Simulation summary

compound  space group  case  method  remark  result  lab value
TaNbP₂  Imm2  uniaxial ε_[010] = +2.25%, ε_⊥ = 0  HSEsol  doubtful: the step to a band edge, which was taken from another method's bands, may not hold here  computed band gap 0.00 eV  -
Sr₄VNbO₈  Cmmm  -  PBE+U  -  heat of formation -3.15 eV per atom  -
CuCd₂ZnO₄  Pm  -  PBE+D4  -  net magnetic moment μ 0.13 Bohr magnetons per atom  -
InGaO₃  Pnma  -  DFT (r2SCAN)  -  computed band gap 2.07 eV  InGaO3 (β-Ga2O3 type, C2/m): band gap 3.3 eV (approximate)
hcp Cu  -  -  DFT-PBEsol  -  electronic density of states near the Fermi level (within about 0.2 eV) 0.338 states/eV per atom  -
HfZrTi₂S₈  Cmm2  biaxially strained by +2% in the (001) plane  GFN1-xTB (tight binding)  -  average electron effective mass 2.86 m_0  -
wurtzite InP  -  -  WC  -  computed smallest direct gap 0.556 eV  InP (P63mc): band gap 1.42 eV (nanostructure, 300 K, photoluminescence)
Ni₂GeSi  Pmn2₁  uniaxial [001] strain of +1.2%  PET-OMat-S (machine-learned potential)  -  mean atomic volume 12.9 A^3/atom  -
CoCuSn₂  P6̄m2  uniaxial [112̄0] strain of -2%  DFT-PBE  -  mean lateral strain ε_lat 0.806 %  -
CuCl  F4̄3m  using the CuBr cell parameters  PBE+U  -  single-crystal elastic constant C44 13.37 GPa; Voigt-Reuss-Hill Poisson ratio ν_VRH 0.229; polycrystalline longitudinal elastic wave velocity v_l 3.008 km/s; shear sound speed (polycrystalline) 1.782 km/s; Debye temperature Θ_D from the average sound velocity 204.1 K  unstrained CuCl (sphalerite, F-43m): C44 14.5 GPa (300 K), Debye temperature 240 K (300 K); unstrained CuCl (zincblende, F-43m): Poisson's ratio 0.396 (Hill average from single-crystal stiffnesses, ultrasonic pulse), longitudinal speed of sound 3.512 km/s (Hill average from single-crystal stiffnesses, ultrasonic pulse), transverse speed of sound 1.456 km/s (Hill average from single-crystal stiffnesses, ultrasonic pulse)
GeSi₃O₈  P321  biaxially strained by -1% in the (0001) plane  MACE-MPA-0+D3(BJ) (machine-learned potential)  -  strain energy per atom 0.728 meV/atom; mean in-plane normal stress in the tension-positive convention -0.736 GPa  -
WS₃  Pm3̄m  -  PBE+D3(BJ)  -  electronic density of states near the Fermi level (within about 0.2 eV) 0.631 states/eV per atom; average v_F 5.262 10⁵ m/s  -